Benchmark for M'-GdTaO4

Volume: expt.: 12.61 Å³/atom (diffraction) | calculated: MACE-MPA-0 (machine-learned potential) 13.02 Å³/atom; SevenNet-0 (machine-learned potential) 13 Å³/atom; HSE06 12.66 Å³/atom; r2SCAN+rVV10 12.49 Å³/atom; PET-OMat-S (machine-learned potential) 12.97 Å³/atom; PBE+U 13 Å³/atom; CHGNet 0.3.0 (machine-learned potential) 13.01 Å³/atom; GGA-PBEsol 12.46 Å³/atom; HSE12s 12.54 Å³/atom; GGA-PBE 12.94 Å³/atom; SevenNet-l3i5 (machine-learned potential) 12.98 Å³/atom; r2SCANh 12.58 Å³/atom; r²SCAN 12.63 Å³/atom; r2SCAN0 12.5 Å³/atom